Computed values

## orthorhombic MgGeN2 (Pna21)
r2SCAN+D3(BJ)-ATM results
average volume per atom: 11.6 Å^3/atom

## Ti₂WMoSe₄Te₃S (Pm)
PBE+D3(BJ) results
average volume per atom: 21.6 Å^3/atom

## CdSe (P4/nmm)
MACE-MPA-0+D3(BJ) (machine-learned potential) results
average volume per atom: 26.1 Å^3/atom
experiment: CdSe (P63mc): volume = 28.05 Å³/atom (diffraction)

## In₈Ga₂PNAs₈ (C2)
DFT (PBEsol) results
average volume per atom: 25.2 Å^3/atom

## Si₆CSnGe₄ (Cm)
DFT (PBE) results
average volume per atom: 20.4 Å^3/atom

## CaMgO₂ (P4/mmm)
rigid-ion Morse (force field) results
average volume per atom: 12.0 Å^3/atom

## ZrTiN2 (C2/m)
SevenNet-l3i5 (machine-learned potential) results
average volume per atom: 11.0 Å^3/atom

## Ni₂GeSi (Pmn2₁)
PET-OMat-S (machine-learned potential) results
average volume per atom: 12.9 Å^3/atom

## Y3BiO4SeS (Amm2)
MACE-MPA-0 (machine-learned potential) results
average volume per atom: 17.7 Å^3/atom

## Co2PdNi (R-3m)
MACE-MPA-0 (machine-learned potential) results
average volume per atom: 12.3 Å^3/atom

## In2AlGaN4 (Pm)
PBEsol+D3 results
average volume per atom: 13.0 Å^3/atom

## beta-Sb₂O₃
DFT (PBEsol) results
average volume per atom: 16.2 Å^3/atom
experiment: volume = 16.56 Å³/atom (diffraction)

## CsRbS₃ (Cmc2₁)
SevenNet-l3i5 (machine-learned potential) results
average volume per atom: 34.5 Å^3/atom

## Li₂TaNbO₆ (C2)
DFT (r2SCAN) results
average volume per atom: 11.9 Å^3/atom

## NaLiTaNbO6 (R3)
SevenNet-0 (machine-learned potential) results
average volume per atom: 11.8 Å^3/atom

## InN (F-43m)
DFT (PBE) results
average volume per atom: 16.1 Å^3/atom
experiment: InN (P63mc): volume = 15.39 Å³/atom (diffraction)